crystal & symmetry & case & measured & theory & remark & result \\
\hline
Cu₂AsBr & P3m1, no. 156 & under uniaxial strain of -1.5% in the [112̄0] direction & - & GGA-PBEsol & - & average strain perpendicular to the loading direction 0.606 % \\
KGaF4 & I-4m2 & - & - & DFT-LDA & - & conduction-band effective mass 0.62 mₑ \\
Ge$_{2}$SSe & - & 2D slab, +4% uniaxial strain along the shortest lattice vector & - & DFT-LDA & - & min. optical phonon freq. at Γ (imag. as negative) 27.03 cm^-1 \\
PbCdSiTe$_{4}$ & R3m & - & - & SevenNet-l3i5 (machine-learned potential) & - & elastic stiffness constant C$_{44}$ 7.34 GPa; Poisson's ratio (Hill) 0.369; polycrystalline P-wave velocity 2.725 km/s; v$_{t}$ (polycrystal) 1.240 km/s; elastic Debye temperature θ$_{D}$ 133.2 K \\
rock salt ZrN & Fm$\bar{3}$m & (001) biaxial strain, ε = -1.5% & - & RPBE & - & near-Fermi-level density of states (DOS, window half-width ≈ 0.2 eV) 0.339 states/eV per atom; ⟨v$_{F}$⟩ 9.926 10⁵ m/s; ΔE vs. the undeformed cell 10.21 meV/atom; direction-averaged in-plane stress σ$_{ip}$ (positive for tension) -9.206 GPa \\
double perovskite LiBa$_{2}$ReO$_{6}$ & - & - & - & GGA-PBEsol & - & arithmetic mean of the Voigt and Reuss shear moduli 49.26 GPa; isotropic Young's modulus in the Voigt–Reuss–Hill (VRH) scheme 126.0 GPa; elastic stiffness constant C$_{11}$ 137.0 GPa; elastic stiffness constant C$_{12}$ 74.40 GPa; elastic stiffness constant C$_{44}$ 66.74 GPa \\
NiPS3 & - & sheet, +4.5% biaxial strain in its plane & - & GGA-PBEsol & doubtful & electron work function 5.3 eV \\
GeBi2Te4 & - & sheet, +2% uniaxial strain along a shortest lattice vector, other dimensions held & - & GGA-PBE & doubtful & valence band maximum below the vacuum level 4.7 eV \\
InAlN$_{2}$ & P$\bar{6}$m2 & external pressure of 8 GPa & - & SCAN & - & atomic volume 12 Å³ per atom \\
Ba$_{2}$SrTi$_{3}$O$_{9}$ & Amm2 & - & - & rigid-ion Morse (force field) & doubtful & arithmetic mean of the Voigt and Reuss shear moduli 89.32 GPa; isotropic Young's modulus in the Voigt–Reuss–Hill (VRH) scheme 226.9 GPa; Poisson's ratio (Hill) 0.270; polycrystalline P-wave velocity 7.040 km/s; v$_{t}$ (polycrystal) 3.951 km/s; elastic Debye temperature θ$_{D}$ 563.0 K \\
WN & P6$_{3}$mc & - & WN (P-6m2): volume 10.23 Å³/atom (diffraction) & vdW-DF-cx & - & atomic volume 12 Å³ per atom \\
AlBN$_{2}$ & R3m & - & - & PET-MAD-S 1.6 (machine-learned potential) & - & atomic volume 8 Å³ per atom \\
Pb$_{4}$SnSeTe$_{4}$ & R3m & - & - & rev-vdW-DF2 & - & formation enthalpy -0.4 eV atom⁻¹ \\
cubic CaHfO$_{3}$ & - & external pressure of 6 GPa & - & GGA-PBEsol & doubtful & harmonic mean of the directional hole effective masses 1.196 mₑ \\
Ge2SbAlSe5 & P3m1 & -1.6% biaxial strain in the (0001) plane & - & rev-vdW-DF2 & - & atomic volume 23 Å³ per atom \\
SnPbZr2O6 & Pmm2 & - & - & GGA-PBE & - & harmonic mean of the directional hole effective masses 0.598 mₑ \\
NbTaO$_{4}$ & P2$_{1}$/c & external pressure of 4 GPa & - & PET-OMat-S (machine-learned potential) & - & atomic volume 11 Å³ per atom \\
Ga$_{5}$AlAs$_{5}$P & P3m1 & - & - & MACE-MPA-0 (machine-learned potential) & - & bulk modulus K 73 GPa \\
WMoN$_{2}$ & P3m1 & (0001) biaxial strain, ε = +2% & - & SevenNet-0 (machine-learned potential) & - & atomic volume 11 Å³ per atom \\
MgCoO$_{2}$ & Pmn2$_{1}$ & (010) biaxial strain, ε = +2% & - & GGA-PBEsol & - & lattice parameter a 3.294 Å; b-axis lattice constant 5.472 Å; lattice constant c 5.210 Å; crystal density 4.075 g/cm³; average nearest-neighbour interatomic distance 1.962 Å; shortest bond length from O to its first coordination sphere 1.957 Å \\
NaZnHBr$_{2}$ & Pmmm & external pressure of 15 GPa & - & GGA-PBEsol & - & atomic volume 15 Å³ per atom \\
GaAlP$_{2}$ & P3m1 & - & - & DFT-LDA & without LO-TO splitting & highest Γ-point phonon frequency 445 cm^-1 \\
InAlP$_{2}$ & P3m1 & - & Al0.5In0.5P (alloy, F-43m): smallest direct gap 2.69 eV (film, 5 K) & GLLB-SC & - & calculated bandgap energy 2.5 eV \\
ScGaAl$_{2}$O$_{6}$ & R3 & - & - & GGA-PBEsol & - & lattice parameter a 4.979 Å; lattice constant c 13.24 Å; crystal density 4.637 g/cm³; average nearest-neighbour interatomic distance 1.899 Å \\
Bi$_{2}$Te$_{2}$Se & - & 2D slab & - & GGA-PBE & - & average in-plane Young's modulus Y$_{2D}$ 50.48 N/m \\
CdZnSi$_{2}$O$_{6}$ & R3 & (0001) biaxial strain, ε = +4.5% & - & GGA-PBEsol & - & conduction-band effective mass 0.27 mₑ \\
SrFeNO$_{2}$ & P4/mmm & (001) biaxial strain, ε = +2% & - & GGA-PBE & - & net magnetic moment μ 0.4 μB/atom \\
Hg$_{2}$SeTe & R3m & external pressure of 3 GPa & - & GGA-PBEsol & - & lattice parameter a 4.395 Å; lattice constant c 21.54 Å; crystal density 8.402 g/cm³; average nearest-neighbour interatomic distance 2.651 Å \\
TiMo2SnTe8 & C2/m & - & - & optB86b-vdW & - & near-Fermi-level density of states (DOS, window half-width ≈ 0.4 eV) 0.572 states/eV per atom \\
SnSiO$_{4}$ & Pc & +1% strain applied along the [010] axis & - & GGA-PBEsol & - & conduction-band effective mass 0.58 mₑ \\
Mo$_{2}$S$_{3}$Se & P$\bar{3}$m1 & - & - & PBE+D3(BJ) & - & lattice parameter a 3.179 Å; lattice constant c 24.49 Å; crystal density 5.687 g/cm³; average nearest-neighbour interatomic distance 2.421 Å; shortest bond length from Mo to its first coordination sphere 2.397 Å; longest Mo–X distance (X = first-shell neighbor) 2.518 Å \\
Mg$_{3}$ZnO$_{4}$ & Pm$\bar{3}$m & +3.6% shear deformation between [001] and [110] & - & r²SCAN & - & ΔE vs. the undeformed cell 5.297 meV/atom; shear stress 5.031 GPa \\